Simulation summary

DFT-PBEsol predicts that Ti3Nb3C4 (P3m1) has a density of states within about 0.2 eV of the Fermi level of 0.584 states/eV per atom.

PBEsol+SOC predicts that VFe2 (Fd-3m) (remark: doubtful) has a density of states within about 0.2 eV of the Fermi level of 1.288 states/eV per atom, a largest spin moment on one atom of 0.919 μB and a largest orbital moment on one atom, in size of 0.019 μB.

r²SCAN+rVV10 predicts that Nb2CoCu (I4/mmm) (-3% uniaxial deformation along [110]) has a density of states within about 0.2 eV of the Fermi level of 0.805 states/eV per atom, an energy relative to the unstrained cell of 12.33 meV/atom and a uniaxial stress, positive in tension of -9.485 GPa.

vdW-DF2 predicts that VZnCd2Ga3 (C2/m) has a density of states within about 0.2 eV of the Fermi level of 0.351 states/eV per atom.

MVS gives CrNi6Bi (P4/mmm) a density of states within about 0.2 eV of the Fermi level of 1.244 states/eV per atom, a spin polarisation near the Fermi level of 34.97 % and a largest spin moment on one atom of 2.884 μB.

DFT-HSE06 gives Ce3Ni2B2N3 (I4/mmm) (biaxial ε_∥ = -1%, (001) plane) a density of states within about 0.2 eV of the Fermi level of 0.533 states/eV per atom.

LDA (VWN) predicts that IrTi7 (Fm-3m) has a density of states within about 0.2 eV of the Fermi level of 1.837 states/eV per atom.

GAM gives PtIrCu2Al6 (P3m1) a density of states within about 0.2 eV of the Fermi level of 0.218 states/eV per atom.

DFT-HSE06 predicts that Co3AuNi4 (Cm) has a density of states within about 0.2 eV of the Fermi level of 0.258 states/eV per atom, a spin polarisation near the Fermi level of -22.70 % and a largest spin moment on one atom of 2.228 μB.

HISS gives PrNiSi (I41md) a density of states within about 0.2 eV of the Fermi level of 0.477 states/eV per atom, a spin polarisation near the Fermi level of -2.06 % and a largest spin moment on one atom of 2.006 μB.

TM predicts that hexagonal PtSn has a density of states within about 0.2 eV of the Fermi level of 0.355 states/eV per atom and a mean Fermi velocity of 10.03 10⁵ m/s.

GAM gives W8Pt (I4/mmm) (at 8 GPa) a density of states within about 0.2 eV of the Fermi level of 0.738 states/eV per atom.

BEEF-vdW gives Ni2CoSn (F-43m) a density of states within about 0.2 eV of the Fermi level of 1.490 states/eV per atom, a mean Fermi velocity of 2.090 10⁵ m/s, a spin polarisation near the Fermi level of -58.87 % and a largest spin moment on one atom of 1.050 μB.

DFT (LDA) gives FeCo8 (I4/mmm) (+2% uniaxial deformation along [100]) a density of states within about 0.2 eV of the Fermi level of 1.198 states/eV per atom, a spin polarisation near the Fermi level of -53.91 % and a largest spin moment on one atom of 2.444 μB.

AM05 gives Mn4FePtNi4 (P4mm) (biaxial ε_∥ = +1.6%, (001) plane) a density of states within about 0.2 eV of the Fermi level of 0.829 states/eV per atom, a spin polarisation near the Fermi level of -13.82 % and a largest spin moment on one atom of 3.435 μB.

DFT-PBEsol gives ZrFeZn5 (P4/mmm) a density of states within about 0.2 eV of the Fermi level of 0.686 states/eV per atom, a spin polarisation near the Fermi level of -39.31 % and a largest spin moment on one atom of 2.082 μB.

TM gives CoNiPd2 (P-6m2) a density of states within about 0.2 eV of the Fermi level of 1.263 states/eV per atom, a spin polarisation near the Fermi level of -76.37 % and a largest spin moment on one atom of 1.999 μB.

DFT-PBEsol predicts that K2Li2CuPdS4 (Cm) has a density of states within about 0.2 eV of the Fermi level of 0.237 states/eV per atom.

Experiment gives unstrained V2O3 (R-3c) an ordered moment of 1.2 μB (for V). MS-B86bl gives corundum-type V2O3 (R-3c) (+0.5% biaxial strain in the (11-20) plane) a density of states within about 0.2 eV of the Fermi level of 0.351 states/eV per atom, a spin polarisation near the Fermi level of 100 % and a largest spin moment on one atom of 1.916 μB.

HISS predicts that CePdAs2 (P4/nmm) has a density of states within about 0.2 eV of the Fermi level of 0.631 states/eV per atom.

Experimentally, Ba2FeMoO6 (Fm-3m) has an ordered moment of 4.1 μB (for Fe, 10 K, neutron powder diffraction). mBEEF predicts that cubic double perovskite Ba2FeMoO6 has a density of states within about 0.2 eV of the Fermi level of 0.188 states/eV per atom, a spin polarisation near the Fermi level of -100 % and a largest spin moment on one atom of 3.900 μB.

vdW-DF-cx gives ZrTa3Si3Ge (Pm) a density of states within about 0.2 eV of the Fermi level of 0.543 states/eV per atom.

DFT-HSE06 predicts that LaNiRhSn2 (P4/nmm) has a density of states within about 0.2 eV of the Fermi level of 0.343 states/eV per atom.

MS0 predicts that Pt7Al (Fm-3m) (P = 2 GPa) (remark: doubtful) has a density of states within about 0.2 eV of the Fermi level of 0.983 states/eV per atom.